Computed values

HSE03 predicts that Hf3GeSn2 in P3m1 (on the lattice of Pb3GeSn2) has a theoretical energy band gap of 0.0 eV.

DFT-r2SCAN gives trigonal PbAu2ZnGa in P3m1, No. 156 (remark: doubtful: it relaxed to a cell whose proportions differ from the given one's by over 8%) a theoretical energy band gap of 0.0 eV.

HSE06+D3(BJ) gives monoclinic PtNbSe4 in P2/m, No. 10 a theoretical energy band gap of 0.0 eV.

DFT-HSE06 gives orthorhombic NiAlGa in Amm2, No. 38 a theoretical energy band gap of 0.0 eV.

r²SCAN+D4 predicts that monoclinic La4S2TeSeH4 in C2/m, No. 12 (+1.5% biaxial strain in the (010) plane) has a theoretical energy band gap of 2.3 eV.

rMS-RPBEl predicts that tetragonal LaHgSi in I4_1md, No. 109 has a theoretical energy band gap of 0.0 eV.

AM05 predicts that Si2GeSn in R3m (+2.4% biaxial strain in the (0001) plane) has a theoretical energy band gap of 0.0 eV.

DFT-HSE06 predicts that cubic In4PTe3 in Pm-3m, No. 221 has a theoretical energy band gap of 0.0 eV.

DFT-PBEsol predicts that tetragonal ZnYPd2 in P4/mmm, No. 123 has a theoretical energy band gap of 0.0 eV.

LMBJ predicts that rhombohedral ordered Na0.5K0.5H in R3m, No. 160 has a theoretical energy band gap of 6.2 eV.

HSE03 predicts that hexagonal ScPdGe in P-62m, No. 189 (on the lattice of TiPdGe) has a theoretical energy band gap of 0.0 eV. Experimentally, unstrained ScPdGe (P-62m) has a band gap of 0 eV (a metal, no gap).

HISS gives Ga4AlN2As3 in R3m a theoretical energy band gap of 0.0 eV.

SOGGA gives cubic MnGa in P2_13, No. 198 a theoretical energy band gap of 0.0 eV.

HLE17 gives monoclinic PbSi3C3Sn in Pm, No. 6 a theoretical energy band gap of 0.0 eV.

HSEsol predicts that LaYGa2Si2 in P-3m1 (on the lattice of LaYGa2Al2) has a theoretical energy band gap of 0.0 eV.

optB86b-vdW+SOC predicts that cubic TiIrCoAl in F-43m, No. 216 (on the lattice of HfIrCoAl) has a theoretical energy band gap of 0.0 eV.

HISS predicts that orthorhombic LaZrNO2 in I2_12_12_1, No. 24 has a theoretical energy band gap of 3.9 eV. As measured, LaZrNO2 (Pnma) has a band gap of 2.8 eV.

DD-RSH-CAM predicts that Sr2CdBiSb in Cmc21 has a theoretical energy band gap of 0.8 eV.

M08-SO gives rhombohedral RaSrBr4 in R-3m, No. 166 (+2% biaxial strain in the (0001) plane) a theoretical energy band gap of 6.3 eV.

DD-r²SCANH gives Na2CdZrO4 in I-4 a theoretical energy band gap of 5.7 eV.

DFT-HSE06 predicts that rhombohedral RbGaC2O6 in R-3, No. 148 has a theoretical energy band gap of 5.8 eV.

AM05 gives tetragonal Pb2In2O5 in P4/mmm, No. 123 a theoretical energy band gap of 0.8 eV.

HSE12 predicts that monoclinic InGa4As2N2Sb in Cm, No. 8 has a theoretical energy band gap of 0.0 eV.

PBEsol+D3(BJ) gives tetragonal Ga2AlNP2 in I-4m2, No. 119 (-1.2% biaxial strain in the (001) plane) a theoretical energy band gap of 0.5 eV.